First-principles data

1. C2PbSi in P3m1: DFT (LDA) volume 14.0 Å³/atom
2. zincblende carborundum: DFT (LDA) volume 10.3 Å³/atom; vs experiment: volume = 10.35 Å³/atom (diffraction)
3. hcp aluminium: DFT-PBE volume 16.6 Å³/atom; vs experiment: Al (Fm-3m): volume = 16.41 Å³/atom (diffraction)
4. Ba2MnO6Zr in P4/mmm: PET-OMat-S (machine-learned potential) (remark: not the ground state) volume 13.9 Å³/atom
5. Al3N4Y in R-3m: PET-OMAD-S+D3(BJ) (machine-learned potential) volume 9.5 Å³/atom
6. AsIn2P in P3m1: GFN1-xTB (tight binding) volume 27.3 Å³/atom
7. Ge5C3 in P-43m: DFT-r2SCAN volume 14.4 Å³/atom
8. Co2Mn3Ni7 in P2/m: DFT-r2SCAN volume 11.3 Å³/atom
9. CGeSi9Sn in Cm: DFT-PBEsol volume 19.3 Å³/atom
10. BC2N in P2221: DFT-PBEsol volume 5.8 Å³/atom
11. AlInN2 in R3m: DFT-PBEsol volume 12.9 Å³/atom
12. LaFe2AsN in Cmcm: DFT-PBEsol volume 14.0 Å³/atom
13. Mo2SSe3 in P21/m: PBE+D3(BJ) volume 19.1 Å³/atom
14. HfO6Sr2Ti in I4/m: DFT-r2SCAN volume 12.8 Å³/atom
15. MoTeSe in C2/m: PET-MAD-S 1.6+D3(BJ) (machine-learned potential) volume 23.2 Å³/atom
16. MnP-type palladium monosilicide in Pnma: DFT-PBEsol volume 14.5 Å³/atom; vs experiment: volume = 14.51 Å³/atom (diffraction)
17. Ge3Se2SnTe2 in Pm: SevenNet-l3i5 (machine-learned potential) volume 27.5 Å³/atom
18. GaSc3SeTe5 in Pm: SevenNet-0 (machine-learned potential) volume 30.7 Å³/atom
19. AlGaSb2 in Cm: PET-OMAD-S (machine-learned potential) volume 28.8 Å³/atom
20. Pt4Ru in Immm: PET-OMat-S (machine-learned potential) volume 15.2 Å³/atom
21. MgHg2ZnS4 in P3m1: PET-MAD-S 1.6 (machine-learned potential) volume 23.5 Å³/atom
22. Bi3S2Sb3SeTe6 in Cm: DFT (LDA) volume 29.3 Å³/atom
23. BNbO4 in I41/amd: MACE-MPA-0 (machine-learned potential) volume 9.2 Å³/atom; vs experiment: volume = 8.81 Å³/atom (diffraction)
24. Mo2W in Cmcm: PET-OMAD-S (machine-learned potential) volume 15.5 Å³/atom